At the r²SCAN level, the (1 0 0) surface of Zr2NiP [P21/m, #11] (without spin polarization) shows a work function of 4.05 eV. According to r²SCAN, Ba3OTe2 [P4/nmm, #129] has a B0 of 26 GPa. At the r²SCAN level, the (110) surface of NaTl [Fd-3m] shows a surface energy γ of 0.35 J m-2. At the r2SCAN+rVV10 level, InO [I4/mmm, #139] shows a r2SCAN Boltzmann-transport lattice thermal conductivity κl along the best-conducting direction at 300 K of 26.11 W/(m·K). At the r2SCAN+rVV10 level, PbNd2Si2Se8 [Cc, #9] (remark: 4f moments left out) shows a magnetic moment of 0.00 μB/atom. At the r2SCAN+rVV10 level, CdBe2Se3 [Fdd2, #43] shows a B0 of 69 GPa. At the r2SCAN+rVV10 level, defect chalcopyrite CdAl2S4 shows an average volume per atom of 22.3 A^3/atom. In experiments on it, the volume is 22.82 Å³/atom (diffraction). According to Boltzmann equation in r2SCAN, with Sr's mass set to 137.3, scheelite-type SrMoO4 (temperature: 300, mass of: Sr, mass: 137.3) has a relative coherence contribution to the lattice thermal conductivity at 300 K (BTE, r2SCAN, one element's mass changed) of 7.27 %, a four-phonon contribution to the total scattering rate of heat-carrying phonons at 300 K with one element's mass modified (BTE, r2SCAN) of 7.5 %, a phonon mean free path at 50% cumulative lattice thermal conductivity at 300 K (BTE, r2SCAN, one element's mass changed) of 17.4 nm, a r2SCAN phonon thermal conductivity in the a direction at 300 K from Boltzmann transport theory with one element's mass artificially altered of 3.75 W/(m·K), a r2SCAN lattice thermal conductivity κ_lat in the b direction at 300 K from the Boltzmann transport equation with one element's mass altered of 3.75 W/(m·K) and a κL along c at 300 K (r2SCAN BTE, mass of one atomic species changed) of 3.28 W/(m·K).